Calculated properties

- Bi₂SO₆ (space group C2/c, #15), (001) facet, 7.8 Å thick layer: HISS E_vac − E_CBM 2.20 eV
- ZnPbSeTe (space group P3m1, #156), free-standing 2D crystal, 2-layer: r2SCAN+D3(BJ) mh* (harmonic average over directions) 1.103 m_e
- Ta2Se (space group P4/nmm): r2SCAN+D3(BJ) lattice constant a 3.362 Å, cell length c 9.923 Å, volumetric mass density 13.05 g/cc, mean NN distance 2.718 Å, average spacing between adjacent layers 9.922 Å [experiment: a = 3.375, c = 9.832 Å (diffraction)]
- AlBa₂LiS₄ (space group P2₁/m, #11): GGA-PBEsol K0 47 GPa
- K₃B₆O₁₀Br (space group R3m, #160): HSE lattice constant a 10.12 Å, cell length c 8.944 Å [experiment: a = 10.115, c = 8.859 Å (293 K, diffraction)]
- Pd₃U₃Sb₄ (space group I-43d, #220), Sn replacing Sb, 1-in-16 replacement: GGA-PBEsol lattice constant a 9.583 Å, ⟨d⟩ from the doped site to its 3 NNs 2.703 Å, per-atom volume change ΔV/V0 -0.129 %
- GaNaK₂I₄ (space group P2/m, #10), Se replacing I (next to 2 Ga, 3 K and 1 Na), with 25% selenium: optB88-vdW (remark: doubtful) cell spin magnetic moment 0.199 Bohr magnetons, largest atomic spin magnetic moment 0.079 Bohr magnetons
- rock-salt BaO (space group Fm-3m): rSCAN calculated bandgap energy 2.26 eV [experiment: band gap 3.8 eV (cubic, 300 K)]